Simulation summary

HISS predicts that LaTiCu2Ga [I-4m2] (on the lattice of LaTiIr2Ga) has a density of states within about 0.2 eV of the Fermi energy of 0.478 states/eV per atom.

PET-OMat-S+D3(BJ) (machine-learned potential) predicts that CaFeOS [P21] has a compression modulus of 71 GPa.

SevenNet-l3i5 (machine-learned potential) gives ZrCuGeSi [P4/nmm] a mean atomic volume of 16.1 Å³ per atom.

hybrid DFT (HSE06) gives AlYSn2 [I4/mmm] (lattice parameters set to MgYSn2 values) a density of states within about 0.2 eV of the Fermi energy of 0.375 states/eV per atom and an average vF of 8.603 10⁵ m/s.

DFT (r2SCAN) predicts that TaOs2In [Fm-3m] has a mean atomic volume of 16.2 Å³ per atom.

DFT (PBEsol) gives Zn2SiO4 (zinc orthosilicate) [Imma] a lowest zone-center optical phonon frequency (negative if imaginary) of 95.92 cm⁻¹.

hybrid DFT (HSE06) predicts that NaO3 [P21] (remark: doubtful: it relaxed to a cell whose proportions differ from the given one's by over 8%) has a density of states within about 0.2 eV of the Fermi energy of 0.498 states/eV per atom.

DD-r2SCANH predicts that Ca4Po3Te [Pm-3m] (+1.2% biaxial strain in the (001) plane) has a calculated lowest direct bandgap of 2.674 eV.

DFT (PBEsol) predicts that Li2MgGeSe3S [P1] (remark: doubtful) has a me* of 0.67 m_0.

DD-RSH-CAM gives Lu2Zr2O7 [C2/m] a calculated lowest direct bandgap of 7.524 eV.

PET-OMAD-S (machine-learned potential) gives Sn7S2Se2Te3 [C2/m] (lattice parameters set to Pb7S2Se2Te3 values) a lowest zone-center optical phonon frequency (negative if imaginary) of -62.02 cm⁻¹.

DFT (PBEsol) gives ScGaAlN3 [Imm2] (at 7.5 gigapascals) a maximum first-shell bond length around nitrogen of 2.165 Å and a relative volume change of -3.053 %.

r2SCAN+rVV10 predicts that Sn3Si7 [I-4m2] has a calculated band gap of 0.00 eV.

WC gives Ca2Sc2O5 [C2/m] a mean atomic volume of 12.7 Å³ per atom.

PET-MAD-S 1.6 (machine-learned potential) gives Cu4ZnSn [F-43m] a longitudinal wave speed cL in a polycrystal of 4.417 km s⁻¹, a shear sound speed (polycrystalline) of 2.187 km s⁻¹ and a Debye temperature from elastic constants of 305.4 K.

DFT (PBEsol) gives V3CrB2 [Fmm2] a mean atomic volume of 9.9 Å³ per atom.

DFT (PBEsol) predicts that LaAg4Zn2 [I4/mmm] has a lowest zone-center optical phonon frequency (negative if imaginary) of 55.50 cm⁻¹, a ρph(300 K) in the ab plane of 22.22 μΩ-cm, a c-axis ρe-ph at 300 K of 17.47 μΩ-cm, an electron-phonon coupling strength λ of 0.444 and an average distance an electron travels between collisions at 300 K of 6.788 nm.

DFT (r2SCAN) predicts that WAl [P-6m2] (lattice parameters set to TiAl values) has an average nearest-neighbor distance of 2.846 Å and an average W-site bond length (12 nearest neighbors) of 2.858 Å.

DFT (r2SCAN) predicts that In2Ga2PSb3 [Cm] (at 3 gigapascals) has a calculated band gap of 0.60 eV.

DFT (PBEsol) predicts that Pt (platinum) (uniaxial strain ∥ [001]: +2%) has a mean atomic volume of 15.1 Å³ per atom. Experimentally, unstrained Pt (Fm-3m) has a volume of 15.08 Å³/atom (diffraction).

HSEsol predicts that PdPt5Fe2 [I4/mmm] (remark: not the ground state) has a magnetic moment of 1.30 Bohr magnetons per atom.

DFT (r2SCAN) gives Pb2MgSnSe4 [P2/m] (uniaxial strain ∥ [010]: +0.75%) (remark: without LO-TO splitting) a highest-frequency Γ mode without LO–TO splitting of 179 cm⁻¹.

WC gives ScAgSeTe [R-3m] (at 1.5 GPa) a calculated lowest direct bandgap of 1.176 eV.

DFT (r2SCAN) predicts that SeO3 (selenium(VI) oxide) [Pnna] has a ΔEf of -0.28 eV/atom. As measured, SeO3 (tetragonal, P-421c) has a formation enthalpy of -167 kJ/mol.